Li2CdCl2Br2 (Cmmm) by r2SCAN (remark: doubtful) => orientationally averaged effective hole mass (harmonic average) 0.789 m₀
tetragonal AgYS2 (P-42_1m) by HSE12s => orientationally averaged effective hole mass (harmonic average) 0.617 m₀, Hill-averaged shear modulus G_H 33.15 GPa, Hill Young's modulus E_H 85.83 GPa, single-crystal elastic constant C11 111.2 GPa, single-crystal elastic constant C12 55.12 GPa, single-crystal elastic constant C13 48.45 GPa
O3-sodium cobalt oxide (R-3m) by PBEsol => orientationally averaged effective hole mass (harmonic average) 4.274 m₀, Hill-averaged shear modulus G_H 93.16 GPa, Hill Young's modulus E_H 232.2 GPa, single-crystal elastic constant C11 334.5 GPa, single-crystal elastic constant C12 94.35 GPa, single-crystal elastic constant C13 78.05 GPa
tetragonal SnPd2Au (P4/mmm) by N12 (remark: doubtful: it relaxed to a cell whose proportions differ from the given one's by over 8%) => frequency of the lowest Γ-point optical mode (negative values denote imaginary frequencies) 48.80 cm-1
beta-gallium monoselenide (P6_3/mmc), -1.5% uniaxial strain along [1-100] by r2SCAN+D3(BJ) => average transverse strain 0.332 %
monoclinic SnHgAg2S3Se (Cm), +1% uniaxial strain along [010] by PBE0-1/3 => theoretical smallest direct gap 1.988 eV
LuRhH6 (R-3m) by r2SCAN => frequency of the lowest Γ-point optical mode (negative values denote imaginary frequencies) 70.95 cm-1
tetragonal Rh2ZrHfAs2 (P-4m2) by PBEsol+U => single-crystal elastic constant C13 135.2 GPa, single-crystal elastic constant C33 231.4 GPa, single-crystal elastic constant C44 74.63 GPa, VRH Poisson's ratio 0.334, speed of sound (longitudinal, polycrystalline) 5.133 km s⁻¹, isotropic aggregate V_S 2.566 km s⁻¹
rhombohedral ZnK4P2 (R-3m) by PET-OMAD-S (machine-learned potential) => average volume per atom 33.2 Å^3/atom; vs experimental value: volume 34.53 Å³/atom (diffraction)
orthorhombic TiGeO4 (Pmn2_1) by r2SCAN => average volume per atom 9.9 Å^3/atom
tetragonal GaCoMn2 (P4mm), on the lattice of Mn2CoAl by r2SCAN (remark: doubtful: a reported test of magnetic order or of stability may not show what is said of it) => largest on-site spin moment 3.440 Bohr magnetons
tetragonal RhLaAs (I4_1md), -1.5% biaxial strain in the (001) plane by SOGGA => DOS within ~0.2 eV of E_F 0.530 states/eV per atom, total energy per atom referenced to zero strain 3.325 meV/atom, half-trace of the in-plane stress tensor (compression negative) -1.642 GPa
monoclinic Cu2CdGeTeSe3 (Cm) by r2SCAN => ρ 5.752 g/cc, average distance from each atom to its closest neighbor 2.464 Å, a-axis length 8.327 Å, b 8.298 Å, cell length c 6.977 Å, angle β between the conventional lattice vectors a and c 125.9 deg
A15 AuTa3 (Pm-3n), +1% biaxial strain in the (001) plane by EAM (force field) => average volume per atom 19.2 Å^3/atom; vs experimental value: unstrained AuTa3 (Pm-3n): volume 17.78 Å³/atom (diffraction)
rhombohedral Al3GaBAs5 (R3m) by PET-OMat-S (machine-learned potential) => compression modulus 71 GPa
orthorhombic GaInPAs (Pmm2) by HSE06 => frequency of the lowest Γ-point optical mode (negative values denote imaginary frequencies) 50.67 cm-1
tetragonal W2ZnCaO8 (I-4) by PBEsol => mean electronic dielectric constant ε_∞ 4.610, n_avg (long-wavelength limit, mean over directions) 2.147, birefringence n_∥ − n_⊥ relative to the optic axis 0.010
orthorhombic SnHfO4 (Cmmm), at 9 GPa by PET-MAD-S 1.6 (machine-learned potential) (remark: without LO-TO splitting) => highest phonon wavenumber at q = 0 (without LO–TO splitting) 826 cm-1
Cs2Ga2BrCl5 (P1), -1% biaxial strain in the (001) plane by HSE12s => theoretical E_gap 4.88 eV
Ga4S4TeSe (Imm2) by PET-OMAD-S (machine-learned potential) => Hill-averaged shear modulus G_H 20.90 GPa, Hill Young's modulus E_H 49.94 GPa, maximum zone-centre phonon frequency ω_max of the modelled cell 376.5 cm-1, Ga2S2Te–Ga2S2Se mixing energy (I41md endmembers as reference) 0.583 meV/atom, VRH Poisson's ratio 0.195, speed of sound (longitudinal, polycrystalline) 3.665 km s⁻¹
monoclinic Zn2K3RbSe4 (Cm) by PBEsol => mean electronic dielectric constant ε_∞ 4.400, n_avg (long-wavelength limit, mean over directions) 2.098
trigonal CdMgSSe (P3m1), +3% biaxial strain in the (0001) plane by evGW0@r2SCAN => theoretical E_gap 2.66 eV
hexagonal AlZn4Pt2Si (P-6m2) by SevenNet-l3i5 (machine-learned potential) => Hill-averaged shear modulus G_H 19.75 GPa, Hill Young's modulus E_H 56.41 GPa, single-crystal elastic constant C11 173.9 GPa, single-crystal elastic constant C12 140.8 GPa, single-crystal elastic constant C13 96.86 GPa, single-crystal elastic constant C33 167.9 GPa
MgSc2SiO6 (R-3) by r2SCAN => total (electronic + ionic) dielectric constant 15.7
rhombohedral Zn2Cd2S3Te (R3m) by SevenNet-l3i5 (machine-learned potential) => average volume per atom 25.2 Å^3/atom
rhombohedral Li4NCl (R-3m), -0.5% biaxial strain in the (0001) plane by PBEsol => frequency of the lowest Γ-point optical mode (negative values denote imaginary frequencies) 138.7 cm-1, average lattice thermal conductivity at 300 K 3.388 W/(m·K), κ_ph(300 K) perpendicular to the c axis 3.713 W/(m·K), c-axis lattice thermal conductivity at 300 K 2.737 W/(m·K), average κ_L at 300 K (isotopically pure) 3.427 W/(m·K)
rhombohedral AlYSc2O6 (R-3) by PBEsol => theoretical smallest direct gap 4.549 eV
tetragonal PtPd2Fe (P4/mmm) by HSE06 => average volume per atom 14.5 Å^3/atom
BaCaIr2N2 (P-4m2) by LDA => DOS within ~0.2 eV of E_F 0.326 states/eV per atom
orthorhombic In2Al2V2Hf (Imm2) by r2SCAN-L => theoretical E_gap 0.00 eV
rhombohedral Ag2CuSr3As3 (R32), at 2 GPa by PBEsol => theoretical E_gap 0.00 eV
monoclinic BaCF (C2/m), +1.2% biaxial strain in the (001) plane by r2SCAN => a-axis length 7.807 Å, b 4.435 Å, cell length c 7.574 Å, ρ 4.279 g/cc, average distance from each atom to its closest neighbor 2.175 Å, minimum first-shell distance around Ba 2.636 Å